{"formula": "tetragonal AgRb2VO4", "sg": "I-42m, #121", "case": "P = 2.5 GPa", "xc": "DFT (r2SCAN)", "average volume per atom [A^3/atom]": 18.0}
{"formula": "trigonal barium silicide", "case": "[0001], [1-100] shear strain component = +1.8%", "measured": "BaSi2 (orthorhombic, Pnma): highest zone-centre phonon = 486 cm⁻¹ (film, Raman microscopy)", "xc": "DFT (PBEsol)", "remark": "without LO-TO splitting", "ω_max(Γ) [cm^-1]": 419}
{"formula": "rhombohedral ordered In0.6Al0.4P0.4Sb0.6", "sg": "R3m, #160", "xc": "SevenNet-0 (machine-learned potential)", "elastic stiffness coefficient c44 [GPa]": 14.89, "polycrystalline Poisson's ratio ν (Hill average)": 0.338, "empirical-model Hv [GPa]": 2.517, "aggregate compressional wave velocity VP [km s⁻¹]": 3.851, "isotropic aggregate VS [km s⁻¹]": 1.906, "Debye temperature derived from elastic moduli [K]": 205.3}
{"formula": "tetragonal Ba2Ga2AlSi", "sg": "P-4m2, #115", "xc": "DFT (PBEsol)", "calculated Eg [eV]": 0.00}
{"formula": "CsRbSbF5", "sg": "Amm2", "case": "+1.6% biaxial strain in the (100) plane, other dimensions held", "xc": "DFT (r2SCAN)", "remark": "without LO-TO splitting", "ω_max(Γ) [cm^-1]": 536}
{"formula": "trigonal Nb2TiSiC4", "sg": "P3m1, #156", "case": "+2.4% uniaxial deformation along [11-20], cell otherwise fixed", "xc": "SevenNet-l3i5 (machine-learned potential)", "lowest optical phonon frequency at Γ (imaginary shown as negative) [cm^-1]": 87.40}
{"formula": "Mg2Zn2SnPbO8", "sg": "C2/m", "xc": "DFT (r2SCAN)", "lowest optical phonon frequency at Γ (imaginary shown as negative) [cm^-1]": 84.62}
{"formula": "tetragonal ordered Mg0.25Zn0.75ZrBi", "sg": "I4mm, #107", "xc": "DFT (PBEsol)", "aggregate compressional wave velocity VP [km s⁻¹]": 3.659, "isotropic aggregate VS [km s⁻¹]": 1.994, "Debye temperature derived from elastic moduli [K]": 234.5}
{"formula": "trigonal In4NPAs2", "sg": "P3m1, #156", "xc": "hybrid DFT (HSE06)", "Debye temperature derived from elastic moduli [K]": 261.3}
{"formula": "tetragonal Sr2Fe2OS2Cl2", "sg": "I4/mmm, #139", "xc": "DFT (PBEsol)", "elastic stiffness coefficient c13 [GPa]": 31.97, "elastic stiffness coefficient c33 [GPa]": 95.15, "elastic stiffness coefficient c44 [GPa]": 27.31, "max. atomic spin moment ms [Bohr magnetons]": 3.347, "polycrystalline Poisson's ratio ν (Hill average)": 0.374}
{"formula": "orthorhombic GaAl5As6", "sg": "Pmm2, #25", "xc": "DFT (PBEsol)", "G_VRH [GPa]": 40.05, "aggregate Young's modulus Y (VRH) [GPa]": 101.3, "polycrystalline Poisson's ratio ν (Hill average)": 0.265, "empirical-model Hv [GPa]": 6.048, "aggregate compressional wave velocity VP [km s⁻¹]": 5.630}
{"formula": "NaCl-type cadmium(II) selenide", "measured": "CdSe (P63mc): volume = 28.05 Å³/atom (diffraction)", "xc": "optB88-vdW", "average volume per atom [A^3/atom]": 23.6}
{"formula": "trigonal AlBPSb", "sg": "P3m1, #156", "case": "-1% (0001) biaxial strain", "xc": "hybrid DFT (HSE06)", "calculated lowest direct bandgap [eV]": 1.996}
{"formula": "Ru2Pt", "sg": "C2/c", "xc": "DFT (r2SCAN)", "dimensionless electron–phonon coupling λel-ph": 0.554, "electron MFP at 300 K [nm]": 4.193}
{"formula": "orthorhombic CsAuZnSe2", "sg": "Cmme, #67", "xc": "AM05", "average volume per atom [A^3/atom]": 29.1}
{"formula": "LiCdBO3", "sg": "P-1", "xc": "M06-2X", "calculated Eg [eV]": 7.28}